Simulation summary

According to PBE0, CsCl-type YMg has a V/N of 28 Å3/atom. In the lab, YMg (Pm-3m) shows a volume of 27.65 Å³/atom (diffraction).